First-principles data

[HSE06@PBE] low cristobalite (SiO2): calculated E_g^dir = 7.462 eV; vs observed: SiO2 (P42/mnm): optical gap = 8.75 eV (single crystal, 290 K, optical absorption threshold)
[DFT (PBE)] rhombohedral Si2CGe(11-20) (R3m, no. 160), 6.9 Å film: surface energy = 0.5 J/m^2
[PBE+D3(BJ)] VSn2PtS8 (P2), sheet, 1 layer: spin polarisation of the electronic states near the Fermi level = 99.87 %, max. atomic spin moment m_s = 0.985 Bohr magnetons
[DFT (PBE)] trigonal SnSi5C6 (P3m1, no. 156), neutral missing Si atom (site 3 of 5), 48-atom cell (remark: doubtful): calculated max. energy gap near E_F = 0.770 eV